CrO4W in Cmmm
functional: DFT (PBE)
remark: doubtful
DOS within ~0.4 eV of E_F: 0.193 states/eV per atom

Au3ClCsSb in P3m1
functional: r2SCAN+D3(BJ)
remark: doubtful: it relaxed to a cell whose proportions differ from the given one's by over 8%
calculated band gap: 0.90 eV

rock-salt ILi, pressurized to 1 GPa
functional: DFT (r2SCAN)
average volume per atom: 26.3 Å³/atom
observed: ILi (Fm-3m) at ambient pressure: volume 27.00 Å³/atom (diffraction)

Zn2SeTe in R3m
functional: LAK
reciprocal of the direction-averaged inverse hole effective mass: 0.265 mₑ

AsHV in P3m1
functional: PBE+D3(BJ)
volumetric mass density: 5.587 g/cm³
⟨d_NN⟩: 2.075 Å
lattice constant a: 2.802 Å
c lattice constant: 16.64 Å
average H-site bond length (3 nearest neighbors): 1.824 Å

Na4Cr3FeO8 in C2
functional: PBE+U
magnetic moment: 0.12 Bohr magnetons per atom

NbO4Ta in Cmmm
functional: DFT (PBE)
heat of formation: -2.58 eV per atom

La2NiO6Zn in R-3, uniaxial [0001] strain of +3%
functional: DFT (PBEsol)
remark: doubtful
average high-frequency dielectric constant: 10.08
isotropically averaged refractive index n(λ → ∞): 3.175

N2NbTi2 in R3m
functional: DFT (PBE)
average volume per atom: 11.7 Å³/atom

cubic BiLi3 in Fm-3m, uniaxial [111] strain of -0.75%
functional: DFT (PBEsol)
average volume per atom: 18.2 Å³/atom

SrCo2Ge2 in I4/mmm
functional: optB88-vdW
DOS within ~0.2 eV of E_F: 0.505 states/eV per atom

Ag2Cu3NiSn2 in R3m, at 3 GPa
functional: DFT (PBE)
DOS within ~0.2 eV of E_F: 0.336 states/eV per atom